DFT results

crystal; space group; functional; remark; result; experimental value
Ti5AgSn3; P6_3/mcm; r2SCAN+rVV10; the magnetic order is undecided; "highest magnetic moment on any atom 0.59 μ_B; magnetic polarization J 0.15 T; magnitude of the spin polarization at the Fermi level 3 %; energy advantage of parallel spin alignment over the best alternative arrangement 2 meV per magnetic atom"; -
CoRu11O48; P1; r2SCAN+rVV10; the magnetic order is undecided; "highest magnetic moment on any atom 0.68 μ_B; magnetic polarization J 0.04 T; energy advantage of parallel spin alignment over the best alternative arrangement 0.0 meV per magnetic atom"; -
LaPr3Co8P8; P4/mmm; r2SCAN meta-GGA; "4f moments left out; the magnetic order is undecided"; "highest magnetic moment on any atom 0.83 μ_B; magnetic polarization J 0.24 T; magnitude of the spin polarization at the Fermi level 11 %; energy advantage of parallel spin alignment over the best alternative arrangement 0.0 meV per magnetic atom"; LaPr3Co8P8 (alloy, I4/mmm): ordered moment 2.47 μB (for Pr, 4 K, powder neutron diffraction)
ScCoGe; Pnma; r2SCAN meta-GGA; -; "highest magnetic moment on any atom 1.00 μ_B; magnetic polarization J 0.00 T; magnitude of the spin polarization at the Fermi level 0.00 %; energy advantage of parallel spin alignment over the best alternative arrangement -41 meV per magnetic atom"; -
Mg4GaAl3Cr4S16; P2/m; r2SCAN meta-GGA; -; "highest magnetic moment on any atom 2.78 μ_B; magnetic polarization J 0.00 T; energy advantage of parallel spin alignment over the best alternative arrangement -8 meV per magnetic atom"; -
TlCu(SO4)(OH); P2_1/m; r2SCAN+U+rVV10; the magnetic order is undecided; "highest magnetic moment on any atom 0.74 μ_B; magnetic polarization J 0.10 T; energy advantage of parallel spin alignment over the best alternative arrangement 0.0 meV per magnetic atom"; -
FeAl4; Im-3m; r2SCAN meta-GGA; -; "highest magnetic moment on any atom 1.72 μ_B; magnetic polarization J 0.25 T; magnitude of the spin polarization at the Fermi level 70 %; energy advantage of parallel spin alignment over the best alternative arrangement 252 meV per magnetic atom"; -
Nb5S8; P6_3/mmc; r2SCAN meta-GGA; -; "highest magnetic moment on any atom 0.95 μ_B; magnetic polarization J 0.07 T; magnitude of the spin polarization at the Fermi level 39 %; energy advantage of parallel spin alignment over the best alternative arrangement 9 meV per magnetic atom"; -
MnAsSe4; C2/m; r2SCAN+rVV10; -; "highest magnetic moment on any atom 3.05 μ_B; magnetic polarization J 0.21 T; magnitude of the spin polarization at the Fermi level 28 %; energy advantage of parallel spin alignment over the best alternative arrangement 5 meV per magnetic atom"; -
La6IrO12; R-3; r2SCAN+rVV10; -; "highest magnetic moment on any atom 1.22 μ_B; magnetic polarization J 0.00 T; energy advantage of parallel spin alignment over the best alternative arrangement -1 meV per magnetic atom"; -
Cd2Ir2O7; Fd-3m; r2SCAN meta-GGA; the magnetic order is undecided; "highest magnetic moment on any atom 0.46 μ_B; magnetic polarization J 0.08 T; magnitude of the spin polarization at the Fermi level 32 %; energy advantage of parallel spin alignment over the best alternative arrangement -4 meV per magnetic atom"; -
Mg2VO4; I4_1/amd; r2SCAN+U; the magnetic order is undecided; "highest magnetic moment on any atom 0.76 μ_B; magnetic polarization J 0.16 T; energy advantage of parallel spin alignment over the best alternative arrangement 0.0 meV per magnetic atom"; -
SrNi2(AsO4)2; I4_1cd; r2SCAN+U; -; "highest magnetic moment on any atom 1.70 μ_B; magnetic polarization J 0.00 T; energy advantage of parallel spin alignment over the best alternative arrangement -6 meV per magnetic atom"; -
hexagonal gadolinium disilicide; -; r2SCAN meta-GGA; -; "highest magnetic moment on any atom 7.12 μ_B; magnetic polarization J 0.00 T; magnitude of the spin polarization at the Fermi level 0.00 %; energy advantage of parallel spin alignment over the best alternative arrangement -76 meV per magnetic atom"; -
Mn2Ge3O8; P4_332; r2SCAN+U; -; "highest magnetic moment on any atom 4.06 μ_B; magnetic polarization J 0.00 T; energy advantage of parallel spin alignment over the best alternative arrangement -27 meV per magnetic atom"; -
BaFe4O7; P63/m; r2SCAN meta-GGA; -; "highest magnetic moment on any atom 3.80 μ_B; magnetic polarization J 0.00 T; energy advantage of parallel spin alignment over the best alternative arrangement -411 meV per magnetic atom"; -
La17Sc6RuO36; P1; r2SCAN meta-GGA; the magnetic order is undecided; "highest magnetic moment on any atom 2.93 μ_B; magnetic polarization J 0.06 T; energy advantage of parallel spin alignment over the best alternative arrangement 0.0 meV per magnetic atom"; -
Hg7Cd24MoTe32; P-42m; r2SCAN+rVV10; -; "highest magnetic moment on any atom 2.72 μ_B; magnetic polarization J 0.00 T; energy advantage of parallel spin alignment over the best alternative arrangement -1 meV per magnetic atom"; -
BaScO3; Pm-3m; r2SCAN meta-GGA; -; "highest magnetic moment on any atom 0.34 μ_B; magnetic polarization J 0.16 T; magnitude of the spin polarization at the Fermi level 100 %; energy advantage of parallel spin alignment over the best alternative arrangement 24 meV per magnetic atom"; -
CrTiN2; R-3m; r2SCAN+rVV10; -; "highest magnetic moment on any atom 2.21 μ_B; magnetic polarization J 0.65 T; magnitude of the spin polarization at the Fermi level 82 %; energy advantage of parallel spin alignment over the best alternative arrangement 132 meV per magnetic atom"; -
YbAu4; I4/m; r2SCAN+rVV10; -; "highest magnetic moment on any atom 0.38 μ_B; magnetic polarization J 0.00 T; magnitude of the spin polarization at the Fermi level 0.00 %; energy advantage of parallel spin alignment over the best alternative arrangement -19 meV per magnetic atom"; -
Ba2La4CuPtO10; Cmmm; r2SCAN+U; the magnetic order is undecided; "highest magnetic moment on any atom 0.63 μ_B; magnetic polarization J 0.04 T; energy advantage of parallel spin alignment over the best alternative arrangement 0.0 meV per magnetic atom"; -
La11V12O36; P1; r2SCAN+U; -; "highest magnetic moment on any atom 1.48 μ_B; magnetic polarization J 0.00 T; energy advantage of parallel spin alignment over the best alternative arrangement -10 meV per magnetic atom"; -
Ni11Ge2Se4; P4mm; r2SCAN+rVV10; the magnetic order is undecided; "highest magnetic moment on any atom 0.29 μ_B; magnetic polarization J 0.00 T; magnitude of the spin polarization at the Fermi level 12 %; energy advantage of parallel spin alignment over the best alternative arrangement -2 meV per magnetic atom"; -
Mn23SnF48; P1; r2SCAN+U; -; "highest magnetic moment on any atom 4.28 μ_B; magnetic polarization J 0.06 T; energy advantage of parallel spin alignment over the best alternative arrangement -17 meV per magnetic atom"; -
Zr3Co8Al; R3m; r2SCAN meta-GGA; -; "highest magnetic moment on any atom 1.51 μ_B; magnetic polarization J 0.65 T; magnitude of the spin polarization at the Fermi level 44 %; energy advantage of parallel spin alignment over the best alternative arrangement 38 meV per magnetic atom"; -
Cs2VSe3; Cmcm; r2SCAN+rVV10; the magnetic order is undecided; "highest magnetic moment on any atom 1.11 μ_B; magnetic polarization J 0.06 T; energy advantage of parallel spin alignment over the best alternative arrangement 0.0 meV per magnetic atom"; -
LuWO4; P2/c; r2SCAN meta-GGA; -; "highest magnetic moment on any atom 0.35 μ_B; magnetic polarization J 0.00 T; energy advantage of parallel spin alignment over the best alternative arrangement -10 meV per magnetic atom"; -
Sr2GaBr; Cmcm; r2SCAN+rVV10; -; "highest magnetic moment on any atom 0.06 μ_B; magnetic polarization J 0.03 T; magnitude of the spin polarization at the Fermi level 38 %"; -
GdPb; P4/mmm; r2SCAN meta-GGA; -; "highest magnetic moment on any atom 7.52 μ_B; magnetic polarization J 0.00 T; magnitude of the spin polarization at the Fermi level 0.00 %; energy advantage of parallel spin alignment over the best alternative arrangement -17 meV per magnetic atom"; -
Li2Cr3TiO8; R-3m; r2SCAN+U; the magnetic order is undecided; "highest magnetic moment on any atom 2.25 μ_B; magnetic polarization J 0.66 T; magnitude of the spin polarization at the Fermi level 100 %; energy advantage of parallel spin alignment over the best alternative arrangement 4 meV per magnetic atom"; -
Y2Cr2O7 pyrochlore; -; r2SCAN meta-GGA; -; "highest magnetic moment on any atom 1.73 μ_B; magnetic polarization J 0.38 T; energy advantage of parallel spin alignment over the best alternative arrangement 22 meV per magnetic atom"; -